With HSE06@PBE, we obtain for monoclinic Sn₂Ge₄Se₃Te₃(010) [Cm, #8] (t_film = 12.5 Å) a theoretical energy band gap of 0.8 eV.
Calculations on monoclinic Th₂SeS₅ [Pm, #6] with rVV10 yield a theoretical energy band gap of 1.4 eV.
With HSE06@PBE, we obtain for trigonal gallium indium nitride GaInN₂ [P3m1, #156] a theoretical energy band gap of 1.3 eV. When In0.5Ga0.5N (alloy, wurtzite, P63mc) is measured, the band gap is 1.75 eV (film, 295 K, optical absorption).
With HSE06@PBE, we obtain for a 2D sheet of monoclinic Mo₂SSe₃ [Cm, #8] (1L) a theoretical energy band gap of 2.1 eV.
With PBE0@PBE, we obtain for monoclinic magnesium tin oxide MgSnO₂(010) [P2₁/m, #11] (t_film = 7.0 Å) a theoretical energy band gap of 3.5 eV.
Calculations on baddeleyite-type hafnia(001) (t_film = 10.6 Å) with HSE06@PBE yield a theoretical energy band gap of 6.1 eV. In the lab, bulk HfO2 (monoclinic, P21/c) shows a band gap of 5.8 eV.
With RPBE, we obtain for orthorhombic barium aluminum silicide BaAl₂Si₂ [Pnma, #62] a theoretical energy band gap of 0.0 eV.
Calculations on 2-manganese tetraphosphide(010) [P1̄, #2] (t_film = 21.4 Å) with DFT-PBE (remark: doubtful) yield a theoretical energy band gap of 0.0 eV. Experimentally, bulk MnP4 (monoclinic 8-layer (8L), C2/c) has a band gap of 0.28 eV (single crystal, thermal gap, twice the resistivity activation energy, resistivity vs temperature).
Calculations on orthorhombic Mo₂Se₃Te [Pmc2₁, #26] with HSE06@PBE yield a theoretical energy band gap of 1.1 eV. Experiment gives Mo2Se3Te (alloy, P63/mmc) an optical gap of 1.42 eV (1 layer, photoluminescence peak).
Calculations on β-silicon nitride [P6₃/m, #176] with GLLB-SC yield a theoretical energy band gap of 7.2 eV. When Si3N4 (amorphous) is measured, the band gap is 5.0 eV (approximate value).
With DFT-HSE06, we obtain for BaCaF4 [R-3m] a theoretical energy band gap of 8.6 eV.
Calculations on monoclinic Rb₂B₂SeS₅ [P2₁, #4] with MS2 yield a theoretical energy band gap of 2.7 eV.
With DFT-HSE06, we obtain for monoclinic strontium calcium fluoride SrCa₂F₆ [C2/m, #12] a theoretical energy band gap of 9.0 eV.
With DFT-PBE, we obtain for rocksalt zinc(II) oxide(110) (t_film = 4.6 Å) a theoretical energy band gap of 0.0 eV. Measurements on bulk ZnO (phase not stated) find a band gap of 3.2 eV (probably optical gap).
With DFT-PBEsol, we obtain for monoclinic yttrium scandium aluminum nitride YSc₂AlN₄(010) [Cm, #8] (t_film = 7.9 Å) a theoretical energy band gap of 0.4 eV.
With PBE+D3, we obtain for cubic boron arsenide(110) (t_film = 15.3 Å) a theoretical energy band gap of 0.3 eV. Experimentally, BAs (cubic, F-43m) has a band gap of 2.1 eV (single crystal, (110) face, approximate, interior of cleaved surface, p-type, possible tip-induced band bending, scanning tunnelling spectroscopy).
With PBE+D3(BJ), we obtain for ZrSnSe4 [P2/m] a theoretical energy band gap of 0.0 eV.
With DFT-PBE, we obtain for a (110)-oriented film of iron platinum (slab thickness of about 8 Å) a theoretical energy band gap of 0.0 eV.
Calculations on a 2D sheet of orthorhombic tungsten molybdenum oxide WMoO₆ [Pmn2₁, #31] (2-layer-thick film) with HSE06@PBE yield a theoretical energy band gap of 2.8 eV.
With HSE06@PBE, we obtain for trigonal magnesium cadmium telluride MgCdTe₂ [P3m1, #156] a theoretical energy band gap of 2.1 eV.
With DFT-PBEsol, we obtain for a 2D sheet of monoclinic TiHfS₂Se₂ [Pm, #6] (2-layer-thick film) a theoretical energy band gap of 0.0 eV.
With PW91, we obtain for orthorhombic Ga₂InP₂As(010) [Imm2, #44] (t_film = 6.0 Å) a theoretical energy band gap of 0.2 eV.
With HSE06@PBE, we obtain for tetragonal MgNa₄Te₂Br₂ [I4/mmm, #139] a theoretical energy band gap of 1.2 eV.
Calculations on hexagonal close-packed magnesium metal(101̄0) (t_film = 5.5 Å) with PBE+D3(BJ) yield a theoretical energy band gap of 0.0 eV. Measurements on bulk Mg (P63/mmc) find a band gap of 0 eV (a metal, no gap).
With DFT (LDA), we obtain for a 2D sheet of monoclinic cadmium zinc chloride CdZnCl₄ [P2/m, #10] (1L) a theoretical energy band gap of 3.8 eV.
With HSE06@PBE, we obtain for CaZnF4 [I41/a] a theoretical energy band gap of 7.5 eV.
With DFT-HSE06, we obtain for tetragonal MgHg₂SeTe₂(100) [I4̄m2, #119] (t_film = 4.6 Å) a theoretical energy band gap of 2.0 eV.
Calculations on demicheleite-(I) (bismuth sulfide iodide) with DFT (LDA) yield a theoretical energy band gap of 1.6 eV. Measurements on BiSI (Pnma) find a band gap of 1.63 eV (band-edge photoluminescence peak at room temperature).
Calculations on monoclinic BiTlSSe(100) [C2/m, #12] (t_film = 7.5 Å) with rev-vdW-DF2 yield a theoretical energy band gap of 0.9 eV. Experiment gives bulk BiTlSSe (trigonal layered, hexagonal setting, S/Se disordered, R-3m) a band gap of 0.03 eV (2 K, infrared magneto-transmission).
With DFT-PBE, we obtain for cubic zinc sulphide a theoretical energy band gap of 2.4 eV. Experimentally, ZnS (F-43m) has a band gap of 3.68 eV (cubic, 298 K).
With HSE06@PBE, we obtain for orthorhombic SiGeO₄ [C222₁, #20] a theoretical energy band gap of 6.3 eV.
With DFT-PBE, we obtain for a 2D sheet of monoclinic hafnium niobium selenide HfNbSe₄ [P2/m, #10] (1L) a theoretical energy band gap of 0.0 eV.